DFT results

Crystal & Symmetry & experiment & Theory & Cell volume per atom [Å³/atom] \\
\hline
VIBr & No. 62 & - & DFT (r2SCAN) & 29 \\
AlKSiO₄ & No. 82 & AlKSiO4 (P63): volume 14.32 Å³/atom (diffraction) & DFT (r2SCAN) & 15 \\
YbCaO₂ & No. 166 & - & DFT (r2SCAN) & 14 \\
Ti₂PbO₅ & No. 46 & - & DFT (r2SCAN) & 13 \\
Li2SrH4 & Cmmm & - & DFT (r2SCAN) & 13 \\
AgLuOSe & No. 166 & - & r²SCAN+rVV10 & 18 \\
Ir₂LaSi & No. 141 & - & DFT (PBE) & 19 \\
S3O4Cl6 & C2 & - & r²SCAN+D4 & 23 \\
GdAgSe₂ & No. 109 & - & DFT (r2SCAN) & 25 \\
MnCuKS₂ & No. 119 & - & DFT (r2SCAN) & 20 \\
C₆H₃O₂NCl₂ & No. 11 & volume 13.26 Å³/atom (293 K, diffraction) & r²SCAN+D4 & 13 \\
NiK₂As₂ & No. 63 & volume 26.32 Å³/atom (diffraction) & DFT (PBE) & 28 \\
PbV₃O₁₀P & No. 14 & - & r²SCAN+U & 13 \\
Sn₂Hf₅Te₂S₁₀ & No. 12 & - & r²SCAN+rVV10 & 25 \\
MgMn2Sb2 & P-3m1 & - & DFT (r2SCAN) & 24 \\
BaIr2Sb2 & P3221 & - & DFT (r2SCAN) & 26 \\
BiIrTi & No. 216 & - & r²SCAN+D4 & 20 \\
CrNaGe₂O₆ & No. 15 & volume 11.41 Å³/atom (295 K, diffraction) & DFT (r2SCAN) & 11 \\
YScSbF & I4/mmm & - & r²SCAN+rVV10 & 20 \\
PdRb₂S₂ & No. 71 & - & r²SCAN+rVV10 & 26 \\
RuNdSi & No. 129 & volume 19.98 Å³/atom (diffraction) & DFT (r2SCAN) & 21 \\
CrNaSe₂ & No. 166 & volume 20.50 Å³/atom (300 K, diffraction) & r²SCAN+rVV10 & 20 \\
NbCu₃Se₃S & No. 160 & - & DFT (r2SCAN) & 22 \\
NiKO₂ & No. 122 & - & DFT (r2SCAN) & 15 \\
AgCrK₄As₂ & No. 51 & - & DFT (r2SCAN) & 30 \\
Cs3PSe3 & P213 & - & r²SCAN+rVV10 & 40 \\
Sr2FeTaO6 & P21/c & volume 12.57 Å³/atom (diffraction) & r²SCAN+U & 13 \\
ordered Hf₀.₇Ti₀.₃O₂ & No. 2 & - & hybrid DFT (HSE06) & 11 \\
LaCs₂S₂ & No. 166 & - & r²SCAN+rVV10 & 42 \\
VO (vanadium monoxide) & No. 156 & VO (Fm-3m): volume 8.57 Å³/atom (diffraction) & r²SCAN+U & 10 \\
Cu2CoAlS4 & P-4m2 & - & DFT (r2SCAN) & 18 \\
Tl2CrTiCl6 & P1 & - & DFT (r2SCAN) & 26 \\